Computed values

Crystal & Space group & System & Theory & Remark & Result & experimental value \\
\hline
CsSrRu$_{4}$As$_{4}$ & Cmmm & - & r²SCAN & - & formation energy -0.57 eV/atom & - \\
PtAu$_{3}$Al$_{4}$ & R3 & - & r²SCAN & - & net magnetic moment 0.00 μB/atom & - \\
Tb5Ag2Sb & Pna21 & - & r2SCAN+rVV10 & 4f moments left out & net magnetic moment 0.00 μB/atom & - \\
ZrAu & P4mm & - & r²SCAN & - & shear modulus 40 GPa; Young's modulus 109 GPa & - \\
Cu$_{3}$Al$_{2}$W$_{2}$O$_{12}$ & Pn$\bar{3}$ & - & r2SCAN+U & - & computed least direct gap 2.01 eV & - \\
GdSc$_{23}$Te$_{12}$S$_{24}$ & Pmm2 & - & r2SCAN+rVV10 & the magnetic order is undecided & largest atomic moment 6.95 μB; magnetisation 0.05 T; lead of parallel spins over the best other order 0.0 meV per magnetic atom & - \\
Zn$_{3}$Al$_{4}$O$_{9}$ & R3m & - & DD-r2SCANH with spin-orbit coupling & - & computed band gap 5.51 eV & - \\
KSbO3 & Fd-3m & - & r²SCAN & - & volume 14.4 Å³/atom & KSbO3 (R-3): volume 15.11 Å³/atom (diffraction) \\
1T-ZrS2 & P-3m1 & - & DD-r2SCANH with spin-orbit coupling & - & excess of the least direct gap over the band gap by DD-r2SCANH 0.65 eV & - \\
K$_{2}$S$_{2}$O$_{7}$ & C2/c & - & a fit to the RPA's screening (on r2SCAN's bands) & - & inverse range of the screening 1.43 Å⁻¹ & - \\
Zr24RuW7N48 & Cm & - & r²SCAN & - & largest atomic moment 1.02 μB; magnetisation 0.00 T; lead of parallel spins over the best other order -2 meV per magnetic atom & - \\
Mo$_{3}$Pd$_{25}$In$_{4}$ & Pm$\bar{3}$m & - & r²SCAN & - & density 11.51 g/cm³; energy above competing phases 35 meV/atom; cohesive energy 4.29 eV/atom; states at Fermi level 0.38 per eV per atom & - \\
Pd$_{5}$Tl & C2/m & - & r²SCAN & - & bulk modulus 158 GPa & - \\
Li$_{2}$PaI$_{6}$ & Pnma & - & r2SCAN+rVV10 & the magnetic order is undecided & largest atomic moment 1.03 μB; magnetisation 0.04 T; lead of parallel spins over the best other order 0.0 meV per magnetic atom & - \\
galena (PbS) & - & - & r2SCAN+rVV10 & - & density 7.58 g/cm³; cohesive energy 3.76 eV/atom & density 7.5 g/cm³ (cubic), cohesive energy 570 kJ/mol (heats of formation) \\
Sc$_{2}$Te$_{3}$ & R$\bar{3}$m & (0001) surface & r2SCAN+rVV10 & - & ionization energy 5.64 eV & - \\
CoHf$_{4}$(AsO$_{4}$)$_{6}$ & R$\bar{3}$ & - & r2SCAN+U & - & bulk modulus 88 GPa & - \\
SrTiSiO$_{5}$ & P2$_{1}$/c & - & HSE & - & computed least direct gap 4.77 eV; computed band gap with spin-orbit coupling 4.71 eV; density 4.15 g/cm³; energy above competing phases 5 meV/atom & - \\
MgHfF$_{6}$ & Fm$\bar{3}$m & - & r²SCAN & - & density 4.18 g/cm³; energy above competing phases -10 meV/atom; cohesive energy 5.66 eV/atom & - \\
Mg$_{18}$GeSe$_{6}$S$_{13}$ & P1 & phosphorus replacing sulfur (P$_{\mathrm{S}}$) & r2SCAN+rVV10, against HSE06's band edges & - & defect's deepest level, from the nearer band edge 0.79 eV; dopant acceptor level above the valence-band top 0.79 eV & - \\
Pd2GeIrTe2 & Pnma & - & r²SCAN & - & bulk modulus 121 GPa & - \\
Li3Cd20SbSe24 & R3 & - & r2SCAN+rVV10 & - & formation energy -0.72 eV/atom & - \\
SrSnGe & P3m1 & - & r2SCAN+rVV10 & - & shear modulus 28 GPa; Young's modulus 69 GPa & - \\
ordered Na$_{0.25}$Li$_{0.75}$MgSb & P$\bar{4}$3m & - & r2SCAN+rVV10 & - & formation energy -0.65 eV/atom & - \\
Na$_{2}$HfMoO$_{6}$ & P$\bar{3}$1c & - & r²SCAN & - & formation energy -2.55 eV/atom & - \\
Li$_{4}$MoFe$_{8}$ & I4/m & - & r²SCAN & - & formation energy 0.26 eV/atom & - \\
Lu$_{8}$Hf$_{6}$O$_{23}$ & P1 & ($\bar{1}$21) surface & r²SCAN & - & surface energy 1.16 J/m2 & - \\
S$_{4}$O$_{11}$ & P2$_{1}$ & - & HSE & - & computed least direct gap 5.05 eV & - \\
ZnIn$_{2}$GeP$_{4}$ & I$\bar{4}$2m & (102) surface, slab: large & the study of adsorption in HSE06+D4 (starting from r2SCAN+rVV10's structures) & - & adsorption energy of H by HSE06+D4 -0.39 eV & - \\
NbIrSn & F-43m & neutral Ir vacancy, Ir-rich & r²SCAN & - & formation energy 4.45 eV & - \\
Cu$_{4}$In$_{3}$Si$_{4}$BS$_{16}$ & P$\bar{4}$ & - & r²SCAN & - & formation energy -0.63 eV/atom & - \\
SrPd$_{3}$O$_{4}$ & Pm$\bar{3}$n & - & r²SCAN & - & formation energy -1.31 eV/atom & - \\